Simulation summary

TaTiBa$_{2}$O$_{6}$ (P4/mmm, tetragonal) was studied in SevenNet-l3i5 (machine-learned potential) (remark: without LO-TO splitting), where its highest phonon wavenumber at q = 0 (without LO–TO splitting) equals 552 cm-1.
Within DFT-LDA, a two-dimensional crystal of SnSe (tin selenide) (remark: without LO-TO splitting) is found to have a highest phonon wavenumber at q = 0 (without LO–TO splitting) of 199 cm-1.
wurtzite InP (P63mc) (at 1 GPa) was studied in GGA-PBE (remark: without LO-TO splitting), where its highest phonon wavenumber at q = 0 (without LO–TO splitting) equals 321 cm-1. Experiment gives InP (zinc blende, F-43m) at ambient pressure a highest zone-centre phonon of 302 cm⁻¹ (confocal micro-Raman).
Hf$_{2}$LaKO$_{6}$ (P4/mmm, tetragonal) (1.5 GPa) was studied in r2SCAN+D3(BJ)-ATM (remark: without LO-TO splitting), where its highest phonon wavenumber at q = 0 (without LO–TO splitting) equals 799 cm-1.
Ga2PAs (R3m) (on the lattice of In2PAs) was studied in SevenNet-l3i5 (machine-learned potential) (remark: without LO-TO splitting), where its highest phonon wavenumber at q = 0 (without LO–TO splitting) equals 249 cm-1.
GaIn$_{2}$PSb$_{2}$ (I$\bar{4}$m2, tetragonal) was studied in r2SCAN meta-GGA (remark: without LO-TO splitting), where its highest phonon wavenumber at q = 0 (without LO–TO splitting) equals 288 cm-1.
cotunnite HfO2 (Pnma) (+2% biaxial strain in the (010) plane, other dimensions held) was studied in GGA-PBE (remark: without LO-TO splitting), where its highest phonon wavenumber at q = 0 (without LO–TO splitting) equals 652 cm-1. As measured, unstrained HfO2 (P21/c) has a highest zone-centre phonon of 773 cm⁻¹ (Raman scattering).
Within r2SCAN meta-GGA, B3AlIn2N6 (P31m) (remark: without LO-TO splitting) is found to have a highest phonon wavenumber at q = 0 (without LO–TO splitting) of 1105 cm-1.
Within GGA-PBE, B2 cesium hydride (remark: without LO-TO splitting) is found to have a highest phonon wavenumber at q = 0 (without LO–TO splitting) of 288 cm-1.
LuInO$_{3}$ (P3m1, trigonal) was studied in GGA-PBE (remark: without LO-TO splitting), where its highest phonon wavenumber at q = 0 (without LO–TO splitting) equals 509 cm-1.
BaFCl (P4/nmm) (on the lattice of SrFCl) was studied in r2SCAN meta-GGA (remark: without LO-TO splitting), where its highest phonon wavenumber at q = 0 (without LO–TO splitting) equals 344 cm-1.
NaGa2 (I4/mmm) was studied in MACE-MPA-0 (machine-learned potential) (remark: doubtful: it relaxed to a cell whose proportions differ from the given one's by over 8%; without LO-TO splitting), where its highest phonon wavenumber at q = 0 (without LO–TO splitting) equals 158 cm-1.